Computed values

crystal, space group, case, functional, average volume per atom [Å3/atom], experiment
CaPbSn2O6, P4/mmm, at 5 GPa, DFT-PBEsol, 13, -
CaB6, Pm-3m, +1.6% biaxial strain in the (110) plane, PET-OMat-S+D3(BJ) (machine-learned potential), 10, unstrained CaB6 (Pm-3m): volume = 10.17 Å³/atom (diffraction)